Simulation summary

1. 2H-AlCuO2 (P63/mmc): GGA-PBE (remark: without LO-TO splitting) top zone-centre optical mode 812 1/cm [measured: AlCuO2 (delafossite, R-3m): highest zone-centre phonon 767 cm⁻¹ (powder, Raman spectroscopy)]
2. Cu2AlGaO4 (P-3m1): GGA-PBEsol (remark: without LO-TO splitting) top zone-centre optical mode 780 1/cm